Calculated properties

trigonal GeSn₂ (space group No. 156), +3% uniaxial strain parallel to [0001] / PBEsol (remark: without LO-TO splitting) / top zone-centre optical mode 213 cm^-1
tetragonal TaNbSn (space group No. 107) / r²SCAN+SOC / cell volume per atom 19.0 Å³ per atom
tetragonal Ti₄Zn (space group No. 139), -1.2% (100) biaxial strain / r2SCAN / density of electronic states g(E) within roughly 0.2 eV on either side of the Fermi level 1.206 states/eV per atom / strain energy 3.309 meV atom⁻¹ / average in-plane stress (tensile positive) -2.463 GPa
orthorhombic Ge₂CN₄ (space group No. 41), at the lattice parameters of Si₂CN₄ / r2SCAN / ⟨d_NN⟩ 1.547 Å / ⟨d_NN⟩ (Ge site, 4-fold coordination) 1.811 Å
Sc2InAlN4 (space group R-3m) / MS1 / computed smallest valence-to-conduction band gap at the same k-point 2.576 eV
rutile molybdenum(IV) oxide (space group No. 136), shear strain of +1.2% between the [110] and [001] directions / SevenNet-l3i5 (machine-learned potential) / lowest q = 0 optical phonon frequency ν_opt (minus sign if imaginary) 123.6 cm^-1
cubic Y₃GaN (space group No. 221) / r2SCAN / density of electronic states g(E) within roughly 0.2 eV on either side of the Fermi level 0.367 states/eV per atom / intraband plasma frequency ω_p (isotropic average) 3.234 eV / directionally averaged resistivity–mean free path product 22.63 10⁻¹⁶ Ω m²
hexagonal W₂Nb₃C₅ (space group No. 187) / MACE-MPA-0 (machine-learned potential) (remark: without LO-TO splitting) / top zone-centre optical mode 589 cm^-1
tetragonal Na₂Ag₂Cl₃Br (space group No. 123) / PET-MAD-S 1.6 (machine-learned potential) / ΔH_f -1.33 eV/atom
tetragonal TiAu₄ (space group No. 87), +1.5% uniaxial strain parallel to [100] / r²SCAN+SOC / density of electronic states g(E) within roughly 0.2 eV on either side of the Fermi level 0.596 states/eV per atom
IrSbSe (space group Pmn21) / PET-MAD-S 1.6 (machine-learned potential) / cell volume per atom 21.1 Å³ per atom
rhombohedral Be₂Cd₂HgTe₅ (space group No. 160) / PBEsol (remark: doubtful) / average lattice thermal conductivity at 300 K 1.222 W/(m·K) / in-plane (⊥ c) lattice thermal conductivity at 300 K 1.591 W/(m·K) / c-axis lattice thermal conductivity at 300 K 0.485 W/(m·K) / κ_l,avg (300 K, no isotope scattering) 1.245 W/(m·K)
monoclinic magnesium metastannate (MgSnO₃) (space group No. 11) / HSE06+D3(BJ) / computed smallest valence-to-conduction band gap at the same k-point 3.466 eV
hexagonal Zr₆AuP₂ (space group No. 189) / MS2 / density of electronic states g(E) within roughly 0.2 eV on either side of the Fermi level 0.720 states/eV per atom
MnAu2 (space group I4/mmm) / SCAN+rVV10 / density of electronic states g(E) within roughly 0.2 eV on either side of the Fermi level 0.296 states/eV per atom / avg. Fermi velocity v_F 8.959 10⁵ m/s / spin polarization P close to the Fermi level -4.82 % / max. atomic spin moment m_s 4.074 Bohr magnetons [expt.: ordered moment 3 μB (CaC2 type, for Mn)]
orthorhombic LaCo₂PtAl₂ (space group No. 66) / PET-OMat-S (machine-learned potential) / G_H 66.87 GPa / Young's modulus (Voigt–Reuss–Hill average) 170.5 GPa / Γ-point frequency of the computational cell's topmost phonon branch 393.5 cm^-1 / Voigt-Reuss-Hill Poisson ratio ν_VRH 0.275 / polycrystalline longitudinal sound velocity 5.048 km s⁻¹ / aggregate shear-wave velocity V_S 2.813 km s⁻¹
tetragonal ZrAuGe₂ (space group No. 129) / mBEEF (remark: doubtful: the cell isn't fully relaxed) / density of electronic states g(E) within roughly 0.2 eV on either side of the Fermi level 0.401 states/eV per atom
rhombohedral LiCaRuGa₃ (space group No. 160), -0.75% (0001) biaxial strain / OFR2 / density of electronic states g(E) within roughly 0.2 eV on either side of the Fermi level 0.604 states/eV per atom
cubic cadmium monoxide (CdO) (space group No. 223) / AM05 / cell volume per atom 20.2 Å³ per atom [expt.: CdO (Fm-3m): volume 12.94 Å³/atom (diffraction)]
tetragonal SiGe₉ (space group No. 119), -1.6% uniaxial strain parallel to [110] / r²SCAN0 / cell volume per atom 22.0 Å³ per atom
monoclinic methane (CH₄) (space group No. 15), P = 2 GPa / r²SCAN+D3(BJ) / lowest q = 0 optical phonon frequency ν_opt (minus sign if imaginary) 101.2 cm^-1
rhombohedral Pd₃WSe₅ (space group No. 146) / optB86b-vdW (remark: doubtful: it includes the strain energy of another functional's geometry) / ΔH_f -0.04 eV/atom
VPd3 (space group Pm-3m), +1.5% uniaxial strain along [111] / WC (remark: not the ground state) / computed VBM–CBM gap 0.00 eV
rhombohedral Pb₃Cl₃I₂Br (space group No. 146) / r²SCAN+rVV10 / cell volume per atom 35.2 Å³ per atom
tetragonal LuTi₂Al₄ (space group No. 139) / r²SCAN+SOC / density of electronic states g(E) within roughly 0.4 eV on either side of the Fermi level 0.828 states/eV per atom
hexagonal Zr₅Ta (space group No. 189) / LDA / cell volume per atom 20.9 Å³ per atom
trigonal AlGa₃O₄F₄ (space group No. 156) / rVV10 / ΔH_f -2.49 eV/atom
tetragonal zinc diarsenide (ZnAs₂) (space group No. 98) / PBEsol / ΔH_f -0.05 eV/atom [expt.: ZnAs2 (P21/c): formation enthalpy -7.6 kcal/mol (298 K)]
hexagonal NaLiO₂ (space group No. 187) / SevenNet-l3i5 (machine-learned potential) / cell volume per atom 11.4 Å³ per atom
orthorhombic TiIr (space group No. 65), +1.5% (001) biaxial strain / PBEsol / density of electronic states g(E) within roughly 0.2 eV on either side of the Fermi level 0.788 states/eV per atom / avg. Fermi velocity v_F 3.612 10⁵ m/s / strain energy 9.127 meV atom⁻¹ / average in-plane stress (tensile positive) 6.597 GPa
rhombohedral ZrTaFeAl₃ (space group No. 160) / LDA / density of electronic states g(E) within roughly 0.2 eV on either side of the Fermi level 0.917 states/eV per atom / spin polarization P close to the Fermi level -9.07 % / max. atomic spin moment m_s 1.221 Bohr magnetons
Pt2CoIn (space group P4/mmm), on the lattice of Pt2AuIn / PBEsol / lowest q = 0 optical phonon frequency ν_opt (minus sign if imaginary) 66.59 cm^-1